Computed values

GGA-PBEsol predicts that the Na₂CdSnSe₄(010) surface (C2/m, no. 12) (d_slab = 4.0 Å) has a surface energy of 0.20 J/m2.
LDA predicts that ZrNBr (R3̄m, no. 166) has a hole mass (harmonic mean over directions) of 0.810 m_e.
GGA-PBEsol gives the PbSnSe₂(112̄0) surface (R3̄m, no. 166) (d_slab = 6.4 Å) a mean distance to the nearest neighbour of 2.889 Å, a distance between the film's outermost nuclei of 4.077 Å and a shortest distance between two atoms of 2.834 Å.
GGA-PBE gives the CaF₂(010) surface (Pnma, no. 62) (d_slab = 3.6 Å) an ionization energy of 9.23 eV. Measurements on CaF2 (Fm-3m) find an ionisation energy of 11.96 eV (printed as work function, Fermi energy plus half the gap).
GGA-PBE gives CoFe (P-6m2) (remark: not the ground state) a density of states within about 0.2 eV of the Fermi level of 1.498 states/eV per atom, a mean Fermi velocity of 2.255 10⁵ m/s, a spin polarisation near the Fermi level of -68.96 % and a largest spin moment on one atom of 2.450 μB. In the lab, Fe0.5Co0.5 (B2, Pm-3m) shows an ordered moment of 3 μB (for Fe, ordered alloy, approximate value, polarised neutron diffraction).
r²SCAN gives the K2NiF4-type Sr₂VO₄(001) surface (d_slab = 12.6 Å) a surface energy of 0.73 J/m2.
WC predicts that the (10-10) surface of wurtzite ZnS (P63mc) (13.1 Å film) has a surface energy of 0.55 J/m2.
GGA-PBE gives a neutral vacant C site in antiperovskite MgCNi₃ (35-atom supercell, referenced to the pure elements) a formation energy of -0.18 eV.
GGA-PBEsol gives the (100) surface of WGeSi (Cmcm) (9.3 Å film) a density of states within about 0.2 eV of the Fermi level of 0.526 states/eV per atom.
GGA-PBE gives the cotunnite-type BaH₂(001) surface (d_slab = 7.8 Å) a theoretical smallest direct gap of 2.687 eV.
r²SCAN gives the Ga₄AlAs₅(112̄0) surface (Cm, no. 8) (d_slab = 8.1 Å) an electron affinity of 3.97 eV.
HSE06@PBE gives the wurtzite CdTe(112̄0) surface (d_slab = 9.3 Å) an ionization energy of 5.87 eV. Measurements on CdTe (F-43m) find an ionisation energy of 5.8 eV.
optB88-vdW gives the Al₂AsSb(112̄0) surface (R3m, no. 160) (d_slab = 12.6 Å) a theoretical smallest direct gap of 1.310 eV.
HSE06@PBE gives Mg₂ZnO₃ (C2/m, no. 12) a theoretical smallest direct gap of 5.011 eV.
GGA-PBEsol gives the Ge₅Si₂C(112̄0) surface (P3m1, no. 156) (d_slab = 3.8 Å) a theoretical smallest direct gap of 0.653 eV.
PET-OMat-S+D3(BJ) (machine-learned potential) predicts that the ZnGeN₂(112̄0) surface (R3m, no. 160) (d_slab = 8.0 Å) has a surface energy of 1.53 J/m2.
GGA-PBEsol gives the zinc-blende InP(110) surface (F4̄3m, no. 216) (d_slab = 12.6 Å) (remark: doubtful: it includes the strain energy of another functional's geometry) a surface energy of 0.68 J/m2. Experiment gives it a surface energy of 0.86 J/m² (single crystal, (110) face, indentation bend fracture).
r2SCAN+D3(BJ) gives a neutral vacant As site (site 2 of 5) in In₂Ga₃As₅ (Cm, no. 8) (40-atom supercell, referenced to the pure elements) (remark: doubtful: it includes the strain energy of another functional's geometry) a formation energy of 2.60 eV.
r²SCAN predicts that the Li₂PtSb(110) surface (F4̄3m, no. 216) (d_slab = 4.5 Å) has a density of states within about 0.2 eV of the Fermi level of 0.372 states/eV per atom.
r²SCAN gives the CoTe₂(110) surface (Pa3̄, no. 205) (d_slab = 8.9 Å) (remark: doubtful: it includes the strain energy of another functional's geometry) a surface energy of 0.55 J/m2.
HSE06@PBE predicts that a neutral Al-on-Ga antisite defect (site 1 of 2) in InGaAlN₃ (P3m1, no. 156) (36-atom simulation cell) has a theoretical widest gap near the Fermi level of 1.942 eV and a theoretical gap between filled and empty levels of 1.942 eV.
LAK predicts that W₃Mo₅N₈ (P6̄m2, no. 187) has a density of states within about 0.4 eV of the Fermi level of 0.352 states/eV per atom.
r²SCAN gives the (11-20) surface of LiSn2As2 (R-3m) (8.0 Å film) (remark: doubtful: it includes the strain energy of another functional's geometry) a surface energy of 0.63 J/m2.
GGA-PBEsol gives CoTiO₃ (R3̄, no. 148) a formation energy of -2.14 eV/atom. In the lab, it shows a formation enthalpy of -1207 kJ/mol (298 K).
PBEsol+D3 predicts that the BeCd₄Se₂Te₃(010) surface (Cm, no. 8) (d_slab = 8.7 Å) has an ionization energy of 5.55 eV.
r²SCAN gives the MoPt2-type VNi₂(100) surface (d_slab = 5.0 Å) a mean distance to the nearest neighbour of 2.392 Å, a distance between the film's outermost nuclei of 3.554 Å and a shortest distance between two atoms of 2.359 Å.
GGA-PBEsol predicts that D03 Mn₃Ge (remark: doubtful) has a density of states within about 0.2 eV of the Fermi level of 0.734 states/eV per atom, a mean Fermi velocity of 1.899 10⁵ m/s, a spin polarisation near the Fermi level of 86.56 % and a largest spin moment on one atom of 2.509 μB. As measured, Mn3Ge (hexagonal, breathing kagome, P63/mmc) has an ordered moment of 2.2 μB (for Mn, 10 K, polarized neutron diffraction).
GGA-PBEsol gives the Ag₂In₃(0001) surface (P3̄m1, no. 164) (d_slab = 11.7 Å) (remark: doubtful) a density of states within about 0.2 eV of the Fermi level of 0.520 states/eV per atom.
GGA-PBEsol predicts that Sc₂GaAl₃N₆ (C2/m, no. 12) has a bulk modulus of 234 GPa.
LDA predicts that a two-dimensional (2D) nanosheet of CuSe (Pmmn, no. 59) (1-layer-thick film) has a formation energy of -0.01 eV/atom.
GGA-PBE predicts that In2PSb (R3m) has a formation energy of -0.14 eV/atom.
GGA-PBE gives the rock-salt InTe(001) surface (d_slab = 15.7 Å) a density of states within about 0.2 eV of the Fermi level of 0.482 states/eV per atom.